Calculated properties

formula & space group & system & theory & remark & result & observed \\
\hline
Sn3Sb2 & Pn-3m & +2% biaxial strain in the (001) plane & PBEsol & doubtful: the k-mesh, or the interpolation on it, may be too coarse & D(E) averaged from about 0.2 eV below to about 0.2 eV above EF 0.348 states/eV per atom & - \\
lead metastannate & No. 99 & - & GW (G0W0 from PBE) & - & computed direct gap Eg,dir 3.997 eV & PbSnO3 (Fd-3m): band gap 2.8 eV (powder, UV-vis diffuse reflectance) \\
CrTaAs₂Cl₂ & No. 187 & - & r2SCAN & - & D(E) averaged from about 0.4 eV below to about 0.4 eV above EF 0.301 states/eV per atom & - \\
zinc telluride & No. 216 & - & PBEsol & - & GH 24.48 GPa; VRH Young's modulus 63.36 GPa; second-order elastic constant C11 72.47 GPa; second-order elastic constant C12 40.73 GPa; second-order elastic constant C44 32.74 GPa & shear modulus 23.5 GPa, Young's modulus 61.1 GPa, C11 71.1 GPa (298 K), C12 40.7 GPa (cubic), C44 31.3 GPa (298 K) \\
ordered Cd₀.₅Zn₀.₅O & No. 156 & -3% uniaxial strain along [0001] & PBEsol & - & lowest q = 0 optical phonon frequency ν_opt (minus sign if imaginary) 32.72 cm-1 & - \\
EuB₂Si₂ & No. 140 & - & PBE+U & - & heat of formation -0.04 eV atom⁻¹ & - \\
BaMn₂SbBi & No. 156 & - & RPBE & - & D(E) averaged from about 0.2 eV below to about 0.2 eV above EF 0.338 states/eV per atom; largest single-site spin moment (m_max) 3.600 μB & - \\
zincblende boron nitride & - & - & PBE & - & a-axis lattice constant 3.626 Å; calculated density 3.459 g/cm^3; mean nearest-neighbour distance 1.570 Å; shortest N–neighbor distance in the first coordination shell 1.570 Å; longest N bond length in the first coordination shell 1.570 Å & a = 3.615 Å (cubic (fcc)), density 3.43 g/cm³ (cubic (cBN), 293 K) \\
HfPtS4 & P2/m & - & PET-MAD-S 1.6+D3(BJ) (machine-learned potential) & - & bulk modulus K 40 GPa & - \\
CoPtAl₂ & No. 123 & - & PET-OMat-S (machine-learned potential) & - & GH 44.48 GPa; VRH Young's modulus 123.0 GPa; second-order elastic constant C11 184.2 GPa; second-order elastic constant C12 169.3 GPa; second-order elastic constant C13 163.9 GPa; second-order elastic constant C33 210.9 GPa & - \\
CoMnCSe & No. 31 & - & PBEsol & - & net magnetic moment μ 0.48 μ_B/atom & - \\
EuCdZnP2 & P3m1 & - & LDA & - & largest single-site spin moment (m_max) 6.980 μB & - \\